Calculated properties

YScN2 (#123) by PBEsol => lattice parameter a 3.315 Å, c lattice constant 4.674 Å, mass per unit volume 5.232 g/cc, mean nearest-neighbour distance 2.337 Å, shortest center-to-vertex distance in the Y coordination polyhedron 2.337 Å, maximum first-shell Y–neighbour separation r_max 2.344 Å
WMo3Te8 (#25), -1.6% biaxial strain in the (010) plane by rev-vdW-DF2 => lattice parameter a 3.478 Å, lattice parameter b 14.19 Å, c lattice constant 6.026 Å, mass per unit volume 8.333 g/cc, mean nearest-neighbour distance 2.722 Å, shortest center-to-vertex distance in the Te coordination polyhedron 2.721 Å
Cd2Si2S3Te3 (#12) by rev-vdW-DF2 => lattice parameter a 18.73 Å, lattice parameter b 3.824 Å, c lattice constant 7.044 Å, mass per unit volume 5.327 g/cc, mean nearest-neighbour distance 2.504 Å, β (conventional cell) 110.1 degrees
Hf2ZrTiO8 (#3) by PBE => lattice parameter a 5.595 Å, lattice parameter b 5.601 Å, c lattice constant 5.922 Å, mass per unit volume 6.330 g/cc, mean nearest-neighbour distance 2.018 Å, β (conventional cell) 118.1 degrees
Sc2AlN3 (#71) by r²SCAN => lattice parameter a 3.067 Å, lattice parameter b 4.436 Å, c lattice constant 9.191 Å, mass per unit volume 4.220 g/cc, mean nearest-neighbour distance 2.129 Å
WMoS2Se2 (P3m1), at 0.5 GPa by PBE+D3(BJ) => lattice parameter a 3.207 Å, c lattice constant 24.71 Å, mass per unit volume 7.570 g/cc, mean nearest-neighbour distance 2.456 Å, shortest center-to-vertex distance in the W coordination polyhedron 2.410 Å, maximum first-shell W–neighbour separation r_max 2.530 Å
wurtzite CdTe (P63mc) by PBEsol => lattice parameter a 4.569 Å, c lattice constant 7.495 Å, mass per unit volume 5.884 g/cc, mean nearest-neighbour distance 2.801 Å [observed: a = 4.57, c = 7.47 Å (hexagonal), density = 5.9 g/cm³ (wurtzite, 300 K)]
Gd3Ni6Pb2 (#229) by PBE+U => lattice parameter a 9.290 Å
InSb (#12) by PBE => lattice parameter a 5.277 Å, lattice parameter b 4.073 Å, c lattice constant 5.173 Å, mass per unit volume 7.095 g/cc, mean nearest-neighbour distance 3.292 Å, β (conventional cell) 95.15 degrees [observed: InSb (F-43m): density = 5.78 g/cm³ (300 K)]
TiPdGe (#129) by PBEsol => lattice parameter a 3.740 Å, c lattice constant 6.661 Å, mass per unit volume 8.087 g/cc, mean nearest-neighbour distance 2.564 Å
orthorhombic tridymite (SiO2) (#20), -1% uniaxial strain along [010] by PBE => lattice parameter a 5.044 Å, lattice parameter b 8.834 Å, c lattice constant 8.402 Å, mass per unit volume 2.132 g/cc, mean nearest-neighbour distance 1.620 Å, shortest center-to-vertex distance in the Si coordination polyhedron 1.615 Å [observed: SiO2 (C2221): a = 5.034, b = 8.755, c = 8.212 Å (diffraction, on the paper's own axes); unstrained SiO2 (α-tridymite, C2221): density = 2.26 g/cm³ (natural mineral)]
Li2TaNbO6 (#5), -2.25% biaxial strain in the (001) plane by LDA => lattice parameter a 4.873 Å, lattice parameter b 9.299 Å, c lattice constant 4.948 Å, mass per unit volume 5.854 g/cc, mean nearest-neighbour distance 1.957 Å, shortest center-to-vertex distance in the Nb coordination polyhedron 1.932 Å
LaYSc2O6 (P4/mmm) by r²SCAN => lattice parameter a 4.026 Å, c lattice constant 8.048 Å, mass per unit volume 5.268 g/cc, mean nearest-neighbour distance 2.170 Å
TiSi2C3 (#156), at 20 GPa by PBEsol => lattice parameter a 2.712 Å, c lattice constant 9.151 Å, mass per unit volume 3.992 g/cc, mean nearest-neighbour distance 1.796 Å, shortest center-to-vertex distance in the C coordination polyhedron 1.519 Å, maximum first-shell C–neighbour separation r_max 1.632 Å
WHfS2Te2 (#187), +0.5% biaxial strain in the (0001) plane by rev-vdW-DF2 => lattice parameter a 3.540 Å, c lattice constant 13.03 Å, mass per unit volume 8.003 g/cc, mean nearest-neighbour distance 2.655 Å, shortest center-to-vertex distance in the Hf coordination polyhedron 2.571 Å, maximum first-shell Hf–neighbour separation r_max 2.571 Å
NaTl-type LiIn by PBE => lattice parameter a 6.895 Å, mass per unit volume 4.933 g/cc, mean nearest-neighbour distance 2.986 Å [observed: a = 6.8 Å (B32), density = 5.158 g/cm³ (single crystal, 293 K)]